DFT results

According to r2SCAN+D3(BJ), BiGaO2S (P4mm) has a calculated smallest direct gap of 2.827 eV.

At the HSE06 level, GaCuZn4As (P4/mmm) shows a lowest optical phonon at the zone centre (negative if imaginary) of 64.59 cm⁻¹.

According to r2SCAN+SOC, ordered CsK1.5Na0.5H2F (C2) (+1% (001) biaxial strain) has a volume of 23.6 Å³/atom.

At the HSE06 level, Al3WHf2 (R-3m) (+1.5% [0001] uniaxial strain) (remark: without LO-TO splitting) shows a top optical phonon of 491 cm-1.

At the HSE06 level, KInTe2 (I4/mcm) shows a calculated band gap of 1.69 eV.

At the LDA level, Pb3GeS4 (R-3m) (remark: doubtful: the gap is so narrow that the bands may be crossed or inverted) shows a calculated band gap of 0.05 eV.

According to PBEsol, TaLaAs (P4/nmm) has a Drude plasma energy (in the basal plane) of 4.178 eV, a Drude plasma energy (along c) of 2.347 eV, a resistivity times mean free path, ρλ (mean over directions) of 14.61 10⁻¹⁶ Ω m², a resistivity times mean free path, ρλ (in the basal plane) of 11.10 10⁻¹⁶ Ω m² and a resistivity times mean free path, ρλ (along c) of 39.77 10⁻¹⁶ Ω m².

At the HSE12s level, PdPtCa2 (P4/mmm) shows a volume of 21.5 Å³/atom.

According to MACE-MPA-0 (machine-learned potential), Ca2BaSiO5 (P-42m) (remark: doubtful: the cell and its end members may not have kept one structure) has an energy of mixing from Ba3SiO5 and Ca3SiO5 in the P-43m structure of 69.00 meV/atom.

According to PET-OMAD-S (machine-learned potential), ScYRb2Se4 (P2/m) (+2.4% [001] uniaxial strain) has a volume of 28.5 Å³/atom.

At the PET-OMat-S (machine-learned potential) level, NiTiZr (P4/nmm) shows an elastic constant C44 of 45.09 GPa, a Poisson's ratio (Hill average) of 0.353, a longitudinal speed of sound in a polycrystal of 5.148 km/s, a transverse speed of sound in a polycrystal of 2.453 km/s and an elastic Debye temperature of 322.2 K.

At the PET-OMat-S (machine-learned potential) level, D019 Ir3Mo (-0.75% (0001) biaxial strain) shows a volume of 14.4 Å³/atom. Experiment gives unstrained Ir3Mo (P63/mmc) a volume of 14.29 Å³/atom (diffraction).

According to PBEsol, V2TiBaO8 (C2/m) has a hole mass (harmonic mean over directions) of 2.194 m_e, a shear modulus (Hill average) of 28.81 GPa, a Young's modulus (Hill average) of 73.31 GPa, a Poisson's ratio (Hill average) of 0.273 and a longitudinal speed of sound in a polycrystal of 4.940 km/s.

According to PBEsol+DMFT, GaPtRhMn (F-43m) (in the MnRhPtAl lattice) has a calculated band gap of 0.00 eV.

According to r2SCAN, TiSi6C7 (R3m) has a lowest optical phonon at the zone centre (negative if imaginary) of 75.03 cm⁻¹, a mean lattice thermal conductivity at 300 K of 150.7 W/(m K), a lattice thermal conductivity across the c axis at 300 K of 202.1 W/(m K), a lattice thermal conductivity along the c axis at 300 K of 48.02 W/(m K) and a mean lattice thermal conductivity at 300 K with a single isotope of each element of 172.3 W/(m K).

According to mBEEF, MoWTiTa (F-43m) has a density of states within about 0.2 eV of the Fermi level of 1.116 states/eV per atom and a mean Fermi velocity of 5.371 10⁵ m/s.

At the HSE06 level, CGe2Si5 (I-42m) (under +1.5% shear between [110] and [001]) (remark: without LO-TO splitting) shows a top optical phonon of 695 cm-1.

According to HSE06, Mo5V2Ta (I4/mmm) has a lowest optical phonon at the zone centre (negative if imaginary) of 144.3 cm⁻¹.

According to HSE06, Li3PO4 (I-42m) has a lattice constant a of 4.326 Å, a lattice constant c of 8.211 Å, a density of 2.502 g/cm³ and a mean distance to the nearest neighbour of 1.700 Å. In the lab, Li3PO4 (lithiophosphate, Pmn21) shows a density of 2.478 g/cm³.

At the PBEsol+D3 level, MgRbN3O6 (R3) shows an energy of formation of -1.19 eV/atom.

At the r2SCAN level, ordered Hg0.5Cd0.5C2N2S2 (I-4) (+3% [100] uniaxial strain) shows a density of 3.139 g/cm³, a mean distance to the nearest neighbour of 1.476 Å, a shortest distance from N to its first shell of neighbours of 1.166 Å and a longest distance from N to its first shell of neighbours of 1.167 Å. Measurements on unstrained Hg0.5Cd0.5C2N2S2 (tetragonal, I-4) find a density of 3.254 g/cm³ (X-ray density).

According to PET-OMAD-S (machine-learned potential), CsF2 (I4/mmm) (under +3.6% shear between [110] and [001]) has an energy relative to the unstrained cell of 0.887 meV/atom and a shear stress of 0.371 GPa.

At the HSE06 level, anatase hafnium oxide (-1% [001] uniaxial strain) shows a calculated band gap of 6.05 eV. In the lab, unstrained HfO2 (monoclinic, P21/c) shows a band gap of 5.7 eV.

According to MACE-MPA-0 (machine-learned potential), Sr2WCO6 (P-1) has a lowest optical phonon at the zone centre (negative if imaginary) of -511.9 cm⁻¹.